At the HSE06 level, rhombohedral Ga5P3Sb2 in R3m shows a calculated band gap of 0.37 eV.
At the PET-MAD-S 1.6 (machine-learned potential) level, tetragonal ScHfAg4 intermetallic in P4/mmm shows a lowest optical-branch frequency at the BZ center (negative for an imaginary mode) of 81.10 1/cm.
At the r2SCAN level, spinel MnV2O4 (remark: not the ground state) shows a density of electronic states g(E) within roughly 0.4 eV on either side of the Fermi level of 0.569 states/eV per atom, a spin polarization near EF of 99.27 % and a maximum local spin moment of 4.154 μ_B. When it is measured, the ordered moment is 4.2 μB (for Mn, roughly, at 5 K, by neutron diffraction, on a powder).
According to GFN1-xTB (tight binding), HgPb3Se3Te in R3m has an average volume per atom of 29.3 Å³/atom.
At the MACE-MPA-0 (machine-learned potential) level, La4NiPt3Si4 in C2 (at 1 GPa) (remark: without LO-TO splitting) shows a highest-frequency Γ mode without LO–TO splitting of 300 1/cm.
At the HSE06 level, hexagonal rubidium zinc antimonide (RbZnSb) in P-6m2 shows a calculated lowest direct bandgap of 1.123 eV.
At the r2SCAN level, cubic ScZn5 intermetallic in F-43m shows an average volume per atom of 15.6 Å³/atom.
According to LDA, Mg6In2O in P4/mmm (remark: doubtful: the average over energy may be far from the value at the Fermi level itself, and can even change the other way) has a density of electronic states g(E) within roughly 0.2 eV on either side of the Fermi level of 0.303 states/eV per atom.
According to r2SCAN+rVV10+SOC, tetragonal actinium zinc vanadium nitride (AcZn2VN4) in I-42m (-2% uniaxial strain along [001]) has a strain energy of 1.557 meV per atom and a uniaxial stress (+ tensile, − compressive) of -1.977 GPa.
At the rev-vdW-DF2 level, rhombohedral zirconium telluride (ZrTe2) in R-3m shows an average volume per atom of 31.0 Å³/atom.
According to PBEsol, cubic IrZn6 intermetallic in Fm-3m has a density of electronic states g(E) within roughly 0.2 eV on either side of the Fermi level of 0.308 states/eV per atom.
At the r2SCAN level, monoclinic lanthanum aluminum tantalum oxide (LaAlTa2O8) in P2/m shows an enthalpy of formation of -3.20 eV/atom.
According to HSE06, rhombohedral Mg2SeTe in R-3m (remark: without LO-TO splitting) has a highest-frequency Γ mode without LO–TO splitting of 308 1/cm.
At the PET-OMat-S (machine-learned potential) level, orthorhombic silver tantalum selenide (AgTaSe3) in Cmcm shows a G_Hill of 27.12 GPa, a Young's modulus E in the Hill approximation of 71.62 GPa, a polycrystalline Poisson's ratio ν (Hill average) of 0.320, a vL (polycrystal) of 3.572 km/s, a transverse sound velocity vt of the polycrystalline aggregate of 1.837 km/s and an elastic-constant Debye temperature TD of 219.5 K.
According to rVV10, Ba4Mg4Cu3Ag in I4mm has a density of electronic states g(E) within roughly 0.4 eV on either side of the Fermi level of 0.744 states/eV per atom.
At the PBEsol+DMFT level, tetragonal VW2 intermetallic in I4/mmm shows a largest local d moment surviving at long times in the paramagnet of 0.095 μ_B, a largest instantaneous d-shell magnetic moment of 1.780 μ_B and a mass enhancement factor of 1.078.
According to LDA, orthorhombic WRuIrCu intermetallic in Pmmm has a calculated band gap of 0.00 eV.
According to r2SCAN+rVV10, tetragonal CuZnAl4 intermetallic in I41/amd has an enthalpy of formation of -0.09 eV/atom.
At the WC level, RbLiCdF6 in P312 shows a single-crystal elastic constant C12 of 23.82 GPa.
At the r2SCAN+D3(BJ) level, monoclinic SiP in C2/m (+1.5% uniaxial strain along [010]) shows a calculated lowest direct bandgap of 1.087 eV. In the lab, unstrained SiP (Cmc21) shows a band gap of 1.71 eV.
At the r2SCAN level, monoclinic gadolinium rubidium thallium sulfide (Gd3RbTl2S6) in C2/m shows a lowest optical-branch frequency at the BZ center (negative for an imaginary mode) of 20.01 1/cm.
According to PBEsol, tetragonal Nb4CuSn intermetallic in I422 has an average volume per atom of 17.5 Å³/atom.
According to r2SCAN, tetragonal KHI2 in I4/mcm (-1.5% biaxial strain in the (001) plane) has an average volume per atom of 34.4 Å³/atom.
According to r2SCAN+rVV10+SOC, trigonal Cu4SSeTe2 in P3m1 (+2% biaxial strain in the (10-10) plane) has a density of electronic states g(E) within roughly 0.2 eV on either side of the Fermi level of 0.725 states/eV per atom.
At the PBEsol+DMFT level, D019 WCo3 (-3% biaxial strain in the (0001) plane, other dimensions held) shows a calculated band gap of 0.00 eV.
At the OFR2 level, cubic TiPdNiGa intermetallic in F-43m (on the lattice of TiPdNiAl) shows a magnetization M of 0.00 μB per atom.
At the PBEsol level, orthorhombic cesium niobium oxide (Cs3NbO4) in Imm2 shows an average volume per atom of 25.5 Å³/atom.
At the mBEEF level, tetragonal AlLa2Y intermetallic in I-4m2 shows an enthalpy of formation of -0.15 eV/atom.
At the PBEsol level, tetragonal strontium copper telluride (SrCu2Te2) in I4/mmm shows an enthalpy of formation of -0.61 eV/atom.
At the HSE06 level, orthorhombic SnNb3C2Ge2 in Pmm2 shows an enthalpy of formation of 0.42 eV/atom.
According to HSE06, NbCo5 in P-62m (remark: doubtful: the cell isn't fully relaxed) has a magnetization M of 1.38 μB per atom.
According to r2SCAN, cubic barium magnesium telluride (BaMg3Te4) in Pm-3m has an average volume per atom of 32.0 Å³/atom.